First-principles data

SrRuP (P4/nmm), -0.8% isotropic strain within the (001) plane / SevenNet-0 (machine-learned potential) / mean atomic volume 25.1 A^3/atom
Co₂NbSi₂ (I4/mmm) / HISS+SOC / mean atomic volume 12.2 A^3/atom
GePtO4 (Cmmm) / r²SCAN / mean atomic volume 10.2 A^3/atom
SrPbO₂ (P4mm) / rVV10 / mean atomic volume 18.6 A^3/atom
Ga3AlN2As2 (Cm) / PET-MAD-S 1.6 (machine-learned potential) / mean atomic volume 16.4 A^3/atom
Ca₃Ag₂Ga (P4/mmm) / HSE06 / mean atomic volume 25.9 A^3/atom
Na₂POF₅ (Imm2) / PBEsol (remark: doubtful) / mean atomic volume 14.8 A^3/atom
wurtzite BP (P6₃mc) / optB88-vdW / mean atomic volume 11.8 A^3/atom [experiment: BP (F-43m): volume 11.68 Å³/atom (diffraction)]
NiB₄ (R3̄m), +1% isotropic strain within the (0001) plane / LDA / mean atomic volume 7.2 A^3/atom
Y₂TiMoO₈ (I4̄) / r2SCAN-L / mean atomic volume 12.1 A^3/atom
CuScSe₂ (P3m1) / PBEsol (remark: doubtful: it relaxed to a cell whose proportions differ from the given one's by over 8%) / mean atomic volume 22.8 A^3/atom
coesite (SiO2) (C2/c) / r²SCAN / mean atomic volume 11.5 A^3/atom [experiment: volume 11.38 Å³/atom (diffraction)]
IrAgCu2 (P4/mmm), at 5 GPa / r²SCAN / mean atomic volume 13.3 A^3/atom
YRhAl₅ (P4/mmm) / r²SCAN / mean atomic volume 18.0 A^3/atom
CaCuIn2 (Cmcm), at 2 GPa / r²SCAN / mean atomic volume 21.4 A^3/atom [experiment: CaCuIn2 (Cmcm) at ambient pressure: volume 22.09 Å³/atom (diffraction)]
Ba₂Mg₂CuAg (Imma) / HSE12s / mean atomic volume 32.4 A^3/atom
TiPtGe (P6̄2m) / PET-MAD-S 1.6 (machine-learned potential) / mean atomic volume 15.8 A^3/atom
Sn2S3Se (Imm2) / HSE06 / mean atomic volume 24.5 A^3/atom
Sc₂O (P6₃mc) / r²SCAN / mean atomic volume 15.6 A^3/atom
Ti₃Al₃Si₂C₄ (P3̄m1) / PET-OMat-S (machine-learned potential) / mean atomic volume 12.1 A^3/atom
KAlS₂ (I4̄m2) / r²SCAN / mean atomic volume 22.6 A^3/atom
HfO₂ (Pca2₁) / SevenNet-l3i5 (machine-learned potential) / mean atomic volume 11.3 A^3/atom [experiment: HfO2 (P21/c): volume 11.53 Å³/atom (diffraction)]
YScIn₂N₄ (R3m) / PET-OMat-S (machine-learned potential) / mean atomic volume 13.1 A^3/atom
ZnSnSSe (P2/m) / LDA / mean atomic volume 20.4 A^3/atom
Lu₂AgC (R3̄m) / PBEsol / mean atomic volume 18.7 A^3/atom
YZrZn₂ (P4/mmm) / SevenNet-0 (machine-learned potential) / mean atomic volume 20.8 A^3/atom
LaCuS₂ (P3m1), at p = 1 GPa / PBEsol / mean atomic volume 21.5 A^3/atom [experiment: LaCuS2 (P21/c) at ambient pressure: volume 20.86 Å³/atom (diffraction)]
epsilon1-Cu3Ge (Pmmn) / HSE06 / mean atomic volume 12.8 A^3/atom
KHfO₃ (C2/m) / HSE06 / mean atomic volume 14.3 A^3/atom
YGa₂Cu₃O₆ (C2/m) / SCAN+rVV10 / mean atomic volume 12.1 A^3/atom
SrCu₂O₂ (I4₁/amd) / TM / mean atomic volume 14.3 A^3/atom
Ge₄SF₆ (R3) / LDA / mean atomic volume 15.5 A^3/atom